When Cu2STe [P-4m2] (+1.6% biaxial strain in the (100) plane) is calculated with DFT-PBEsol, the atomic volume is 20.3 Å3/atom. When Ba2In6BiSb (barium indium bismuth antimonide) [Amm2] is calculated with DFT-HSE06, the formation energy from the elements is -0.40 eV atom⁻¹. In experiments on ScOF (P21/c), a = 5.167, b = 5.147, c = 5.248 Å (experimental cell quoted from Mater. Res. Bull. 14, on the paper's own axes). We ran DFT-r2SCAN on monoclinic scandium oxyfluoride and found that its cell parameter a is 5.167 angstrom, its b is 5.146 angstrom, its lattice parameter c is 5.236 angstrom, its calculated density is 3.870 g/cm^3, its mean distance to the closest neighbouring atom is 2.087 angstrom and its lattice parameter β (conventional cell) is 99.80 °. We ran DFT-r2SCAN on ordered Mg0.8Zn0.2O [Immm] (-1% biaxial strain in the (010) plane) and found that its orientation-averaged phonon thermal conductivity at 300 K is 22.49 W/(m K) and its mean κ_lat of the monoisotopic crystal at T = 300 K is 23.49 W/(m K). We ran DFT-PBEsol on CaCu4P2 (calcium copper phosphide) [R-3m] and found that its formation energy from the elements is -0.45 eV atom⁻¹. Measurements on LiGaTe2 (I-42d) find a highest zone-centre phonon of 340 cm⁻¹ (Raman and infrared spectra). When lithium gallium telluride [I4/mcm] is calculated with DFT-HSE06 (remark: without LO-TO splitting), the maximum zone-center phonon frequency (no LO-TO splitting) is 237 cm⁻¹. When ordered Ga2.5Al0.5NSb2 [P3m1] is calculated with DFT-PBEsol, the electronic DOS in a window of about ±0.4 eV centered on the Fermi energy is 0.165 states/eV per atom. When ordered Hf0.5Ti0.5O2 [I41md] (+1.2% uniaxial strain along [001]) is calculated with DFT-r2SCAN, the lowest q = 0 optical phonon frequency ν_opt (minus sign if imaginary) is 35.06 cm⁻¹. We ran DFT-HSE06 on N1 O2 Sr1 Ta1 [P4mm] (on the lattice of BaTaNO2) and found that its mean distance to the closest neighbouring atom is 2.096 angstrom and its average Sr-site bond length (12 nearest neighbors) is 2.945 angstrom. When Ca1 Ga2 S2 Te2 [C2] is calculated with DFT-r2SCAN, the static k value is 10.9. When AgAuSn8 intermetallic [C222] (+2% biaxial strain in the (100) plane, other dimensions held) is calculated with DFT-PBEsol, the theoretical band gap Eg is 0.00 eV. We ran vdW-DF3-opt2 on ordered Al0.25Ga0.75OF [P3m1] and found that its harmonic mean of the directional hole effective masses is 2.356 m0. We ran DFT-PBEsol on Ag1 O1 Sc1 Se1 [P4/nmm] (remark: doubtful: the cell is unstable against strain in DFT) and found that its elastic stiffness c11 is 106.6 GPa, its elastic stiffness c12 is 156.9 GPa, its elastic stiffness c13 is 54.58 GPa, its elastic stiffness c33 is 137.2 GPa and its elastic stiffness c44 is 14.28 GPa. We ran HISS on CaCuSn intermetallic [P4/nmm] and found that its theoretical band gap Eg is 0.00 eV. We ran r2SCAN+rVV10 on In5P3As2 [R3m] (remark: doubtful: it includes the strain energy of another functional's geometry) and found that its formation energy from the elements is -0.35 eV atom⁻¹. We ran DFT-PBEsol on TaRh2B4 (tantalum rhodium boride) [Immm] (-0.75% uniaxial strain along [001]) and found that its electronic DOS in a window of about ±0.2 eV centered on the Fermi energy is 0.217 states/eV per atom, its strain energy Es is 0.775 meV atom⁻¹ and its uniaxial stress (tension positive) is -3.559 GPa. When BaMgBiF [P4/nmm] is calculated with AM05, the atomic volume is 26.4 Å3/atom. We ran HSE06+D3(BJ) on Hf1 S4 Se2 Sn2 [Cm] and found that its harmonic mean of the directional hole effective masses is 0.454 m0 and its Sn3S4Se2–Hf3S4Se2 mixing energy (Cm endmembers as reference) is 46.17 meV atom⁻¹. Measurements on In2O3 (Ia-3) find a band gap of 2.8 eV (indirect). We ran DD-PBE0 on indium(III) oxide [C2/m] and found that its theoretical band gap Eg is 2.35 eV. When Co4Ti3Mn [Im-3m] is calculated with optB88-vdW, the theoretical band gap Eg is 0.00 eV. We ran SevenNet-0 (machine-learned potential) on Cd1 Cu1 O1 S1 [P4/nmm] and found that its atomic volume is 15.9 Å3/atom. We ran DFT-HSE06 on L21 MnCo2Ge (at 10 GPa) and found that its lowest q = 0 optical phonon frequency ν_opt (minus sign if imaginary) is 236.4 cm⁻¹. We ran SevenNet-l3i5 (machine-learned potential) on InGaSSe2 [Cc] and found that its atomic volume is 31.9 Å3/atom. We ran DFT-HSE06 on As1 In5 N2 P2 [Imm2] and found that its theoretical band gap Eg is 0.29 eV.